{"formula": "LaRh2GeP", "sg": "P4/nmm", "xc": "phonons alone in r²SCAN, at 300 K", "electron λ_mfp (300 K, r2SCAN, any SOC correction applied) [nm]": 3.3, "electron-phonon resistivity ρ_e-ph at T = 300 K [uOhm cm]": 52.48}
{"formula": "orthorhombic Co3 Ga1 Gd3", "sg": "#63", "xc": "r2SCAN", "net spin moment [Bohr magnetons per atom]": 2.7}
{"formula": "hexagonal K1 S6 Ta3", "sg": "#189", "xc": "r²SCAN, from the optical spectrum", "free-carrier plasma frequency ω_p [eV]": 2.49}
{"formula": "monoclinic Ca2 Ge2 Ru1", "sg": "#12", "xc": "r2SCAN", "r2SCAN square-wire resistivity ρ (w = 8 nm, T = 300 K, any SOC correction included) [uOhm cm]": 54.7, "r2SCAN Drude scattering time τ of electrons at 300 K, including any SOC correction [fs]": 11.4, "electrical resistivity due to phonon scattering at 77 K in the Ziman approximation, using r2SCAN with any correction for spin-orbit interaction [uOhm cm]": 10.44, "ħω_p (r2SCAN, incl. any SOC correction) [eV]": 2.63, "d ln ρ_e-ph/dT at T = 300 K (r2SCAN, SOC-corrected where applicable) [% per K]": 0.358, "ratio of the largest to the smallest principal resistivity": 2.73}
{"formula": "tetragonal Cu2 Ge1 Mg1 Te4", "sg": "#121", "xc": "perturbation theory (r²SCAN)", "electronic contribution to the dielectric constant as entered in AMSET": 12.6}
{"formula": "cubic Tc1 Ti1", "sg": "#221", "xc": "r²SCAN, intrinsic part, bands filled at 300 K", "unconventional spin Hall conductivity (r²SCAN, spin polarisation along the spin flow) [ħ/e S/cm]": 0, "r2SCAN SHC [ħ/e S/cm]": -14}
{"formula": "rhombohedral Ga1 S1", "sg": "#160", "xc": "r²SCAN+D4", "theoretical band gap [eV]": 1.9, "expt.": "Ga1 S1 (3-layer polytype, R3m): band gap = 2.53 eV (nanostructure, optical)"}
{"formula": "Zr3SnO8", "sg": "I-42m", "case": "(110) surface", "xc": "r²SCAN+rVV10", "specific surface energy [J/m^2]": 1.9}
{"formula": "cubic Lu2 Se4 Zn1", "sg": "#227", "xc": "r2SCAN", "cell volume per atom [Å³/atom]": 26}
{"formula": "rhombohedral ordered ZnSe0.8S0.2", "sg": "#160", "xc": "HSE06", "cell volume per atom [Å³/atom]": 23}
{"formula": "rhombohedral As1 In1 Se1 Zn1", "sg": "#160", "xc": "Kwant, on bands from HSE06 with spin-orbit coupling", "tunnel diode peak current density J_P [log₁₀ of A/cm²]": 4.8, "tunnelling resistance at zero bias [log₁₀ of Ω cm²]": -6.1, "tunnelling current density under 0.3 V reverse bias [log₁₀ of A/cm²]": 5.96}
{"formula": "monoclinic ordered ZnSiSb0.5As1.5", "sg": "#5", "xc": "phonons at Γ and the response to a field (r²SCAN+rVV10)", "static dielectric constant ε_s (AMSET input)": 13.4, "ħω_po [meV]": 33}
{"formula": "Tb2AlGe3", "sg": "Pnma", "xc": "r2SCAN", "formation enthalpy [eV atom⁻¹]": -0.7}
{"formula": "MnPtSO6", "sg": "P-31c", "xc": "PBEsol+DMFT at 600 K with no U on the anions", "threshold energy hν for an absorption coefficient of 5 per μm (insulator, DMFT) [eV]": 2.3, "α_DMFT(λ = 633 nm) [per μm]": 0.0, "DMFT-calculated reflectivity R at λ = 633 nm [%]": 21, "theoretical paramagnetic bandgap E_g in the dynamical mean-field theory optics calculation [eV]": 2.3, "solar absorptance α_s of a 200 nm thick film (DMFT) [%]": 22.5}
{"formula": "tetragonal B1 P1 Si2(111) surface", "sg": "#122", "xc": "r2SCAN", "remark": "may be polar", "specific surface energy [J/m^2]": 1.9}
{"formula": "rhombohedral Ga2 Mg1 S2 Se2", "sg": "#166", "xc": "r²SCAN+rVV10", "CB to CB+1 separation ΔE at the CBM k-point [eV]": 0.73, "closest approach in energy of the top valence band to the next lower band around the VBM [eV]": 0.00, "m_h* along the lightest direction [m0]": 1.76, "largest principal effective mass of holes [m0]": 41.86, "depth of the highest opposite-spin valence state below the valence band maximum [eV]": 0.00, "splitting between the top two valence bands at the VBM [eV]": 0.00}
{"formula": "trigonal N1 Ta1 Ti1", "sg": "#156", "xc": "r²SCAN, intrinsic part, bands filled at 300 K", "unconventional spin Hall conductivity (r²SCAN, spin polarisation along the spin flow) [ħ/e S/cm]": 159, "r2SCAN SHC [ħ/e S/cm]": -412}
{"formula": "YNb3O9", "sg": "Pmc21", "case": "(110) surface", "xc": "r2SCAN", "specific surface energy [J/m^2]": 0.9}
{"formula": "cubic Cd6 O8 Pd1", "sg": "#225", "case": "temperature: 300", "xc": "HSE06", "lattice contribution to the thermal conductivity at 300 K, maximum over all directions (Boltzmann transport, HSE06) [W/(m K)]": 4.69, "Tr(κ_L)/3 of the isotope-pure crystal at 300 K from the phonon Boltzmann equation with HSE06 [W/(m K)]": 4.74, "relative weight of the four-phonon channel in the scattering of phonons that carry heat, from HSE06-based Boltzmann transport at 300 K [%]": 10.0, "phonon mean free path at 50% cumulative lattice thermal conductivity at 300 K (BTE, HSE06) [nm]": 53.5, "a-axis lattice thermal conductivity at 300 K (BTE, HSE06) [W/(m K)]": 4.69, "bb component of the lattice thermal conductivity tensor at 300 K (BTE with HSE06 force constants) [W/(m K)]": 4.69}
{"formula": "Ta3NbC2", "sg": "P3m1", "xc": "r2SCAN", "G [GPa]": 140, "elastic modulus [GPa]": 356}
{"formula": "monoclinic Mg2 O8 Te3", "sg": "#15", "xc": "r²SCAN, without spin-orbit coupling, at 300 K", "electron DOS mass [m0]": 2.50, "hole density-of-states effective mass [m0]": 3.71}
{"formula": "La2MgO4", "sg": "Cmce", "case": "start: r²SCAN, carriers: holes", "xc": "G0W0@r²SCAN, with spin-orbit coupling where it matters, at 300 K", "G0W0 hole density-of-states effective mass [m0]": 3.94}
{"formula": "orthorhombic Pt3 Ta1", "sg": "#59", "xc": "anisotropic Eliashberg theory in r²SCAN", "Tc within anisotropic Migdal-Eliashberg theory at the r2SCAN level [K]": 0.7}
{"formula": "hexagonal N3 Sc4 Si1", "sg": "#194", "xc": "r2SCAN", "rms Fermi velocity [10⁵ m/s]": 6.30, "intraband plasma frequency for a-axis polarisation [eV]": 3.96, "plasma frequency along the b axis [eV]": 3.96, "ħω_p,c [eV]": 1.57}
{"formula": "rhombohedral Hf4 N5 Zr1", "sg": "#160", "xc": "PBEsol with the coupling to phonons", "electronic heat capacity coefficient γ_el [mJ/(mol K²)]": 14.07}
{"formula": "orthorhombic Rh2 Sr3", "sg": "#65", "xc": "r2SCAN", "G [GPa]": 17, "elastic modulus [GPa]": 44}
{"formula": "orthorhombic Sb1 Ti2 Zr1(010) surface", "sg": "#63", "xc": "r2SCAN", "specific surface energy [J/m^2]": 1.5}
{"formula": "orthorhombic Ba2 In1 Se5 Y1", "sg": "#36", "xc": "r2SCAN", "D_calc [g cm⁻³]": 5.30, "decomposition energy (negative if stable) [meV per atom]": -4, "cohesive energy E_c [eV atom⁻¹]": 4.51}
{"formula": "Zr2Cu", "sg": "I4/mmm", "case": "(001) surface", "xc": "r2SCAN", "vacuum work function [eV]": 3.9}
{"formula": "VW2C2", "sg": "R-3m", "xc": "r2SCAN", "cell volume per atom [Å³/atom]": 11}
{"formula": "rhombohedral C2 Nb1 V2(01-15) surface", "sg": "#166", "xc": "r2SCAN", "specific surface energy [J/m^2]": 2.0}
{"formula": "pyrochlore La2Zr2O7", "xc": "HSEsol", "ion-clamped dielectric constant": 4.23, "frequency of the lowest-lying optic mode at the zone centre [cm^-1]": 57, "highest optical phonon frequency for q → 0 including the nonanalytic term [cm^-1]": 760}